Computed values

La4In5S13 (Pbam) by SevenNet-0 (machine-learned potential) → formation energy -1.3 eV/atom
In2AuIrMg4 (P-6m2, no. 187) by LDA → formation energy -0.4 eV/atom
Ru3Rh4Co (Amm2) by LDA (remark: doubtful: it includes the strain energy of another functional's geometry) → formation energy 0.1 eV/atom
cobalt phosphoselenide (CoPSe) (P2_13, no. 198) by r²SCAN → formation energy -0.5 eV/atom
In2CoAu2Ag (P3m1, no. 156) by PBEsol → formation energy 0.1 eV/atom
Ga2HfFeMn (I-4m2, no. 119) by LDA → formation energy -0.2 eV/atom
CrMoV2N4 (P-6m2, no. 187) by HSE06 → formation energy -0.6 eV/atom
Ni4PtFeMn4 (P4/m, no. 83) by PET-OMat-S (machine-learned potential) → formation energy -0.1 eV/atom
Ba3Mn2O3S4 (P63) by HSE06 → formation energy -1.8 eV/atom
WNbSe4 (Pm, no. 6) by HSE06+D3(BJ) → formation energy -0.8 eV/atom
lanthanum orthoferrite (LaFeO3) (P4/mbm, no. 127) by PBEsol (remark: doubtful) → formation energy -2.5 eV/atom [experimental value: LaFeO3 (Pnma): formation enthalpy = -1374 kJ/mol (298 K)]
Cu2Y2Cd (P4/mbm, no. 127) by r²SCAN+D3(BJ) → formation energy -0.3 eV/atom
Ni3CoPd2Ir2Si4 (Amm2, no. 38) by HSE06 (remark: doubtful: it includes the strain energy of another functional's geometry) → formation energy -0.6 eV/atom
AlCuNiTi (P-3m1, no. 164) by LDA (remark: doubtful: it includes the strain energy of another functional's geometry) → formation energy -0.4 eV/atom
SrCa3Ag4 (P3m1) by BLYP (remark: doubtful: it includes the strain energy of another functional's geometry) → formation energy -0.3 eV/atom
Sn4SbAs2 (P1, no. 1) by r²SCAN (remark: doubtful: it includes the strain energy of another functional's geometry) → formation energy 0.0 eV/atom
Ca2AlBiO6 (Fm-3m) by SOGGA → formation energy -2.2 eV/atom
PtMoTi2 (P4/mmm, no. 123) by PBEsol → formation energy -0.6 eV/atom
CrVO4-type gallium orthophosphate by r²SCAN → formation energy -2.3 eV/atom [experimental value: GaPO4 (trigonal, P3121): formation enthalpy = -1413 kJ/mol]
WMnFeGa (F-43m) by PBEsol → formation energy -0.2 eV/atom
Ge2SnS2Te (P3m1, no. 156) by HSE06 (remark: doubtful: it includes the strain energy of another functional's geometry) → formation energy -0.1 eV/atom
La4AsS7 (P-4m2, no. 115) by PBEsol → formation energy -1.8 eV/atom
InGa5N6 (P2/m, no. 10) by PET-MAD-S 1.6 (machine-learned potential) → formation energy -0.1 eV/atom
Pd4FeSc5 (P4/mmm, no. 123) by MS0 → formation energy -0.8 eV/atom